Calculated properties

Compound, Space group, Case, Functional, Remark, Result, lab value
hexagonal WS₂, P6₃/mmc, under biaxial strain of -1.2% in the (0001) plane, PET-MAD-S 1.6+D3(BJ) (machine-learned potential), -, softest optical mode frequency at q = 0 (negative if unstable) 23.12 1/cm, -
HfSiGe2, P3m1, -, MACE-MPA-0 (machine-learned potential), -, softest optical mode frequency at q = 0 (negative if unstable) -54.50 1/cm, -
wurtzite SiGe, -, under biaxial strain of +1% in the (0001) plane, GFN1-xTB (tight binding), -, softest optical mode frequency at q = 0 (negative if unstable) 63.22 1/cm, -
AlH2F, P4/mmm, -, r²SCAN, -, softest optical mode frequency at q = 0 (negative if unstable) 241.6 1/cm, -
β-Si3N4, P63/m, at 3 GPa, GGA-PBEsol, -, softest optical mode frequency at q = 0 (negative if unstable) 171.6 1/cm; one-third of the trace of the high-frequency dielectric tensor 4.290, Si3N4 (P63/m) at ambient pressure: electronic permittivity = 4
AsB3O6, C2, -, GGA-PBEsol, -, softest optical mode frequency at q = 0 (negative if unstable) 126.3 1/cm; one-third of the trace of the high-frequency dielectric tensor 3.224; zero-frequency electronic refractive index (directional average) 1.796, -
orthorhombic BiVO₄, Cmmm, -, SevenNet-l3i5 (machine-learned potential), -, softest optical mode frequency at q = 0 (negative if unstable) 80.65 1/cm, -
trigonal SrCaSb₄O₁₂, P3̄1m, -, MACE-MPA-0 (machine-learned potential), -, softest optical mode frequency at q = 0 (negative if unstable) 60.84 1/cm, -
InGaAlN3, Cm, -, PET-OMat-S+D3(BJ) (machine-learned potential), -, softest optical mode frequency at q = 0 (negative if unstable) 96.50 1/cm, -
rhombohedral Zn₂PBr, R3m, +2% biaxial (0001) strain at constant perpendicular cell length, PBE+D3(BJ), -, softest optical mode frequency at q = 0 (negative if unstable) 48.97 1/cm, -
rutile SnO₂, -, +3% [001] uniaxial strain, DFT-LDA, -, softest optical mode frequency at q = 0 (negative if unstable) 109.0 1/cm, -
tetragonal In₂BPAs₂, I4̄m2, -, GGA-PBE, -, softest optical mode frequency at q = 0 (negative if unstable) 42.93 1/cm, -
orthorhombic Fe₂PtPd₂Ni₃, Pmm2, -, EAM (force field), -, softest optical mode frequency at q = 0 (negative if unstable) 97.51 1/cm, -
orthorhombic CaNiOS, Pmmm, -, MACE-MPA-0 (machine-learned potential), doubtful: it relaxed to a cell whose proportions differ from the given one's by over 8%, softest optical mode frequency at q = 0 (negative if unstable) -160.5 1/cm, -
orthorhombic Al₃P₂As, Imm2, under biaxial strain of +1.6% in the (001) plane, DFT-LDA, -, softest optical mode frequency at q = 0 (negative if unstable) 110.5 1/cm; one-third of the trace of the high-frequency dielectric tensor 8.761, -
rhombohedral NaPF₆, R3̄, -, SevenNet-0 (machine-learned potential), -, softest optical mode frequency at q = 0 (negative if unstable) 61.00 1/cm, -